DFT results

We ran SCAN+rVV10 on wurtzite GaP (P63mc) (at 4 GPa) and found that its average volume per atom is 19 Å³/atom. As measured, GaP (F-43m) at ambient pressure has a volume of 20.24 Å³/atom (diffraction).
We ran PBEsol+DMFT on TiV3Co8 (P-4m2, no. 115) (on the lattice of TiV3Cr8) and found that its largest long-lived d-shell local moment in the paramagnetic state is 0.860 μ_B, its maximum equal-time d-shell moment is 2.135 μ_B and its quasiparticle mass enhancement is 1.698.
When MgV5O12 (C2, no. 5) is calculated with HSE06, the calculated bandgap energy is 1.2 eV.
When Ge3Bi2Te6 (R3m, no. 160) (at 4 GPa) is calculated with optPBE-vdW, the density of electronic states g(E) within roughly 0.4 eV on either side of the Fermi level is 0.283 states/eV per atom.
We ran MACE-MPA-0 (machine-learned potential) on Zr2NiSi3 (Fmmm) and found that its K_0 is 140 GPa.
We ran vdW-DF-cx on ZrIr2Pt (P4/mmm) and found that its formation energy is -0.9 eV/atom.
When BaRh3Sn2 (P6/mmm) (-2% biaxial strain in the (11-20) plane) is calculated with PBEsol, the average volume per atom is 20 Å³/atom.
We ran PBEsol+DMFT on Zr3Pt2NiGe3 (P3m1, no. 156) and found that its largest long-lived d-shell local moment in the paramagnetic state is 0.034 μ_B and its maximum equal-time d-shell moment is 1.018 μ_B.
We ran r2SCANh on RbLiPtF6 (P312, no. 149) and found that its calculated smallest direct gap is 4.577 eV.
When HfGeO4 (I41/amd, no. 141) is calculated with MACE-MPA-0 (machine-learned potential), the lowest optical phonon frequency at Γ (imaginary shown as negative) is 117.5 cm⁻¹.
We ran PET-OMAD-S (machine-learned potential) on anosovite-type Ta3N5 (+3% uniaxial strain along [100]) and found that its average volume per atom is 13 Å³/atom. In the lab, unstrained Ta3N5 (Cmcm) shows a volume of 12.73 Å³/atom (diffraction).
We ran LDA on Mg3TaAu4 (P4/mmm, no. 123) and found that its calculated bandgap energy is 0.0 eV.